Q: What does Stillinger-Weber (force field) give for cinnabar-phase cadmium(II) telluride (+1.5% biaxial strain in the (0001) plane)?
A: The average volume per atom is 33 A^3/atom.
Experiment gives unstrained CdTe (F-43m) a volume of 34.01 Å³/atom (diffraction).

Q: What does DFT (PBE) give for tin(IV) oxide (SnO2) [P6_222, no. 180]?
A: The average volume per atom is 23 A^3/atom.
Measurements on SnO2 (P42/mnm) find a volume of 11.92 Å³/atom (diffraction).

Task: estimate the DFT (LDA) result for alpha-elemental chromium (at 9 GPa).
Answer: average volume per atom 11 A^3/atom
Experimentally, Cr (Im-3m) at ambient pressure has a volume of 11.99 Å³/atom (diffraction).

Q: What does Stillinger-Weber (force field) give for ordered Cd0.75Zn0.25S0.5Se0.5 [Pm, no. 6] (-1.5% uniaxial strain along [010])?
A: The average volume per atom is 25 A^3/atom.

Task: estimate the non-SCC DFTB (tight binding) result for beta-Si3N4 [P63/m] (started as P63).
Answer: average volume per atom 10 A^3/atom
Measurements on Si3N4 (P63/m) find a volume of 10.42 Å³/atom (diffraction).

Task: estimate the rVV10 result for molybdenum (Mo) [Fm-3m, no. 225].
Answer: average volume per atom 16 A^3/atom
In the lab, Mo (Im-3m) shows a volume of 15.58 Å³/atom (diffraction).

Q: What does DFT (PBE) give for Ga4NiHo [Cmcm, no. 63]?
A: The average volume per atom is 17 A^3/atom.
Experimentally, it has a volume of 16.76 Å³/atom (diffraction).

Q: What does DFT (r2SCAN) give for In2BN3 [P3m1, no. 156]?
A: The average volume per atom is 12 A^3/atom.

Task: estimate the DFT (LDA) result for Hg5SSe4 [R3m].
Answer: average volume per atom 27 A^3/atom

Q: What does PBE+D4 give for ordered InP0.5As0.25Sb0.25 [P-4m2, no. 115] (at 4 GPa)?
A: The average volume per atom is 27 A^3/atom.

Q: What does DFT (PBEsol) give for InAu2Ag [F-43m, no. 216]?
A: The average volume per atom is 18 A^3/atom.

Task: estimate the BLYP result for LiFeP [P4/nmm].
Answer: average volume per atom 14 A^3/atom